Co2ZrSi2 in I4/mmm, at 15 GPa by DFT (LDA) → density of states within about 0.2 eV of the Fermi energy 0.442 states/eV per atom
SiC in Cmmm, applied [010]–[100] shear of +4.5% by PBE+D3(BJ) → Hill shear modulus 56.53 GPa, aggregate Young's modulus Y (VRH) 145.9 GPa, energy difference ΔE with respect to the unstrained lattice 1.174 meV atom⁻¹, shear stress component 0.619 GPa, Voigt-Reuss-Hill Poisson ratio ν_VRH 0.291; vs experiment: unstrained SiC (4H, P63mc): Poisson's ratio 0.14; unstrained SiC (α, P63mc): shear modulus 191 GPa (polycrystal, dynamic resonance), Young's modulus 410 GPa (ceramic, sintered)
AlB2-type NbB2 in P6/mmm, at 4 GPa by DFT-PBEsol → cell length a 3.084 Å, c 3.271 Å, crystallographic density Dx 7.058 g/cc, average nearest-neighbour interatomic distance 1.993 Å, shortest B nearest-neighbour distance 1.781 Å, longest B–neighbour distance in the first coordination sphere 1.781 Å; vs experiment: NbB2 (C32, P6/mmm) at ambient pressure: a = 3.1, c = 3.264 Å (Nb-rich); NbB2 (hexagonal, P6/mmm) at ambient pressure: density 6.97 g/cm³
beta-MgPd3 by DFT (LDA) → average volume per atom 14.4 Å³ per atom
beta-PbF2, at 15 GPa by PET-OMAD-S (machine-learned potential) → longitudinal acoustic velocity (polycrystalline average) 4.249 km/s, polycrystalline shear wave velocity 1.420 km/s, elastic Debye temperature θD 196.0 K; vs experiment: PbF2 (fluorite, Fm-3m) at ambient pressure: longitudinal speed of sound 3.407 km/s (298 K, Hill average of single-crystal elastic constants, resonance), transverse speed of sound 1.72 km/s (polycrystal), Debye temperature 218.8 K (298 K, from elastic constants, from room-temperature elastic constants, Hill average, resonance)
B1 MgS by DFT-PBEsol → bulk modulus K 78 GPa; vs experiment: bulk modulus 78.9 GPa (powder, high-pressure equation of state)
rutile GeO2 in P42/mnm, at 3 GPa by r²SCAN+D3(BJ) → average volume per atom 9.2 Å³ per atom; vs experiment: GeO2 (P42/mnm) at ambient pressure: volume 9.23 Å³/atom (diffraction)
alpha-Zr, at 3 GPa by EAM (force field) → lowest zone-centre optic mode frequency (negative when imaginary) 80.80 cm-1